Calculated properties

Within HSE06@PBE, B2AsSb (R3m) (8 GPa) is found to have a calculated smallest direct gap of 2.502 eV.

Within PBEsol, Zr3InN4 (Pm-3m) is found to have a volume of 12.1 Å³/atom.

strontium digallide (SrGa2) (P6/mmm) was studied in PBE+rVV10L, where its density of states within about 0.2 eV of the Fermi level equals 0.466 states/eV per atom and its mean Fermi velocity equals 5.204 10⁵ m/s.

RuNbCN (R3m) was studied in r2SCAN (remark: without LO-TO splitting), where its highest zone-center phonon frequency equals 744 cm-1.

PdNiSi4 (P4/mmm) was studied in r2SCAN, where its formation energy equals -0.23 eV/atom.

Within LDA, face-centered cubic barium metal is found to have a volume of 53.7 Å³/atom. Experiment gives Ba (Im-3m) a volume of 62.50 Å³/atom (5 K, diffraction).

Within PBEsol, LaCu2 (P6/mmm) (10 GPa) is found to have a density of states within about 0.2 eV of the Fermi level of 0.622 states/eV per atom, a mean Fermi velocity of 5.143 10⁵ m/s, a Drude plasma energy (mean over directions) of 5.413 eV, a Drude plasma energy (in the basal plane) of 5.713 eV, a Drude plasma energy (along c) of 4.756 eV and a resistivity times mean free path, ρλ (mean over directions) of 10.17 10⁻¹⁶ Ω m².

Within HSEsol, 3R-copper indium oxide (6 GPa) is found to have a calculated smallest direct gap of 2.824 eV.

NaGe3 (Pm-3m) was studied in PET-OMAD-S (machine-learned potential), where its shear modulus (Hill average) equals 19.81 GPa, its Young's modulus (Hill average) equals 52.78 GPa, its elastic constant C11 equals 76.07 GPa, its elastic constant C12 equals 40.64 GPa, its elastic constant C44 equals 21.34 GPa and its Poisson's ratio (Hill average) equals 0.332.

Within PBEsol, HfMoC (P3m1) (remark: doubtful) is found to have a resistivity from phonons at 300 K (along c) of 139.6 μΩ cm and an electron-phonon coupling constant λ of 0.637.

IrCuAl2 (P4/mmm) was studied in r2SCAN, where its elastic Debye temperature equals 427.9 K.

GaAl2P2Sb (P3m1) was studied in PET-OMat-S (machine-learned potential) (remark: without LO-TO splitting), where its highest zone-center phonon frequency equals 405 cm-1.